DFT results

At the vdW-DF-cx level, the (100) surface plane of CoCu (C2/m, no. 12) (slab thickness = 4.0 Å) (remark: doubtful: it includes the strain energy of another functional's geometry) shows a surface energy σ of 2.45 J/m^2. At the MACE-MPA-0 (machine-learned potential) level, the (0001) surface plane of ilmenite cadmium metastannate (slab thickness = 5.0 Å) shows a surface energy σ of 0.60 J/m^2. At the SevenNet-0 (machine-learned potential) level, neutral antisite Ga on the Ti sublattice in ordered Hf0.5Ti0.5Ga2 (I-4m2, no. 119) (24-atom simulation cell, with respect to the elemental phases) shows a formation energy of 1.39 eV. At the PBEsol level, the (010) surface plane of M'-yttrium tantalate (slab thickness = 5.4 Å) shows an IP of 7.69 eV. According to LDA, a neutral C interstitial in SnSi5C6 (P3m1) (36-atom cell, from the pure elements) (remark: doubtful: it includes the strain energy of another functional's geometry) has a formation energy of 5.08 eV. According to PBE, the (10-10) surface plane of h-BN-type magnesia (slab thickness = 18.3 Å) has an IP of 5.23 eV. Experimentally, MgO (Fm-3m) has an ionisation energy of 6.7 eV (MIES). According to RPBE, an In atom occupying a Ge lattice site (site 4 of 4) in ordered GeS0.5Te0.5 (Cm, no. 8) (substitution level 1/16) (remark: doubtful: it includes the strain energy of another functional's geometry) has a substitution energy E_sub of 0.01 eV. At the LDA level, Nb3Ni8 (C2/m, no. 12) (remark: doubtful: it includes the strain energy of another functional's geometry) shows an enthalpy of formation of -0.28 eV per atom. According to r²SCAN, LuN (lutetium mononitride) (I4/mmm, no. 139) ((001) biaxial strain, ε∥ = -0.8%) has an electronic DOS in a window of about ±0.4 eV centered on the Fermi energy of 0.026 states/eV per atom. According to PBEsol, the (111) surface plane of cubic diamond (carbon) (film thickness: 12.3 Å, termination: H) has an IP of 3.55 eV. According to SevenNet-l3i5 (machine-learned potential), monoclinic gallium(III) oxide has an average volume per atom of 11.0 Å^3/atom. In experiments on it, the volume is 10.44 Å³/atom (273 K, diffraction). At the r2SCAN+D3(BJ) level, TiRuO4 (Cmmm, no. 65) (remark: doubtful) shows an average volume per atom of 10.5 Å^3/atom. According to LDA, Al6N3AsP2 (P31m, no. 157) has an average volume per atom of 14.9 Å^3/atom. At the PBEsol level, the (100) surface plane of ordered Cd0.6Hg0.4Se (I-4m2, no. 119) (slab thickness = 8.7 Å) shows a ⟨dNN⟩ of 2.593 Å, a film thickness measured between the outermost atomic centers of 6.981 Å and a shortest interatomic distance d_min of 2.581 Å. According to PET-OMAD-S (machine-learned potential), HfZr2N3 (P-3m1, no. 164) has a C44 of 187.0 GPa and a Poisson's ratio (Voigt–Reuss–Hill average) of 0.263. According to PBE, a nanosheet of ordered W0.5Mo0.5O3 (remark: doubtful) has an IP of 8.58 eV. At the LDA level, an Ag atom occupying a Cd lattice site in CsCdBr3 (caesium cadmium bromide) (P63/mmc, no. 194) (substitution level 1/6) (remark: doubtful: it includes the strain energy of another functional's geometry) shows a substitution energy E_sub of 1.96 eV. At the HSE06@PBE level, a nanosheet of ordered AlTe0.5Se0.5 shows a calculated largest Eg near the Fermi energy of 2.443 eV and a calculated electronic gap between occupied and empty levels of 2.443 eV. According to WC, GaLuO3 (Cm, no. 8) (remark: doubtful: it includes the strain energy of another functional's geometry) has an enthalpy of formation of -2.73 eV per atom. According to PBE+D3(BJ), a sheet of Hf3ZrSe8 (P-3m1) (1 layer) has an IP of 5.48 eV. According to r²SCAN, a S atom occupying a Sb lattice site in InAlNSb (R3m, no. 160) (substitution level 1/7) has an electronic DOS in a window of about ±0.4 eV centered on the Fermi energy of 0.169 states/eV per atom. At the PBEsol level, a neutral Zn vacancy (site 2 of 3) in Mg3Zn3Se5O (R3) (24-atom cell, from the pure elements) shows a formation energy of 3.20 eV. According to PBEsol, InGa5P3Sb2As (Pm) has an average distance between As and its 4 nearest neighbours of 2.512 Å and an average distance between Sb and its 4 nearest neighbours of 2.605 Å. At the PBE+D3(BJ) level, a sheet of MoSSe (P-3m1) (1 layer) shows a cleavage energy of 0.54 J/m^2. At the PW91 level, neutral antisite Zn on the Mg sublattice (site 2 of 3) in ordered Mg0.75Cd0.125Zn0.125O (P4/mmm, no. 123) (32-atom simulation cell, with respect to the elemental phases) (remark: doubtful: it includes the strain energy of another functional's geometry) shows a formation energy of 2.69 eV. According to HSE06, a sheet of WSe2 has an IP of 5.46 eV. According to vdW-DF-cx, a neutral Li-on-Ag antisite in Li3Ag (Fm-3m) (32-atom cell, Ag-rich) has a formation energy of 0.72 eV. At the PBE level, the (11-20) surface of akimotoite (MgSiO3) (R-3) (9.6 Å film) shows a calculated minimum direct band gap of 3.501 eV. In the lab, bulk MgSiO3 (enstatite, Pbca) shows a band gap of 8.8 eV (300 K, normal-incidence specular reflectance). According to HSE06@PBE, CdZnSe2 (P3m1) has a calculated minimum direct band gap of 1.554 eV. In experiments on CdZnSe2 (alloy, F-43m), the band gap is 2.1 eV (experimental value quoted from Adachi's 2009 compilation). According to PBEsol, a Bi atom occupying a Si lattice site in Mn5Si3-type Y5Si3 (8.33% Bi doping) has an electronic DOS in a window of about ±0.4 eV centered on the Fermi energy of 0.683 states/eV per atom. At the PBE+SOC level, Sr2Ca2InBi (Pmm2) shows an electronic DOS in a window of about ±0.4 eV centered on the Fermi energy of 0.648 states/eV per atom. According to r2SCAN+D3(BJ), a sheet of gamma-InSe (R3m) (1 layer) has an electron affinity of 4.21 eV. When InSe (layered, R3m) is measured, the electron affinity is 4.45 eV (few layers).